DFT results

* La$_{3}$Sc(100) surface (Imm2), slab thickness = 5.4 Å: r²SCAN+D3(BJ)-ATM electron work function 2.8 eV
* rock-salt ZrN (Fm-3m), (001) surface, 6.9 Å film: PBE electron work function 2.3 eV; vs measured: ZrN (Fm-3m): work function = 3.9 eV
* Cr, thin film exposing the (111) face, about 7 Å thick, with molybdenum in place of the outermost chromium: LDA electron work function 3.9 eV
* NaFeAs (P4/nmm), (100) surface, 9.7 Å film: r2SCAN (remark: doubtful) electron work function 3.3 eV; vs measured: NaFeAs (P4/nmm): work function = 2.45 eV (on the (001) face, by laser photoemission, on a cleaved crystal)
* NiCuSe$_{2}$S$_{2}$(110) surface (P2/m), slab thickness = 5.8 Å: PBE electron work function 5.0 eV
* Ag (Fm-3m), (001) surface, 6.1 Å film: vdW-DF electron work function 4.1 eV; vs measured: work function = 4.64 eV (fcc, single crystal, (001) face)
* HfTiMo2Si4 (C2/m), (100) surface, 18.8 Å film: optB88-vdW electron work function 4.3 eV
* MnBi(10$\bar{1}$0) surface (P6$_{3}$/mmc), slab thickness = 3.7 Å: PBE electron work function 4.1 eV
* beta-Hg(101) surface, slab thickness = 12.5 Å: PBEsol electron work function 4.5 eV; vs measured: Hg (solid, R-3m): work function = 4.43 eV (polycrystal, 173 K)
* Mn3Ni6InGa2 (P-3m1), (10-10) surface, 7.2 Å film: PBE electron work function 4.4 eV
* alpha-ZrSi(100) surface (Pnma), slab thickness = 13.9 Å: PBEsol electron work function 2.7 eV
* ordered Zr$_{0.5}$Ti$_{0.5}$Si$_{2}$(010) surface (Pmmn), slab thickness = 3.6 Å: LDA electron work function 4.4 eV
* CoCuAl, (100) film, about 7 Å thick, with Sn for the outermost Al: r2SCAN (remark: doubtful) electron work function 4.5 eV
* HfSeTe (P3m1), two-dimensional (2D) nanosheet, number of layers: 1: PBE+D3(BJ) electron work function 4.8 eV
* In$_{3}$Ga$_{3}$Sb$_{2}$As$_{4}$(010) surface (Cm), slab thickness = 6.4 Å: PBEsol (remark: doubtful) electron work function 4.6 eV
* NiAs, (11-20) film, about 7 Å thick, with Co for the outermost Ni: PBE electron work function 5.0 eV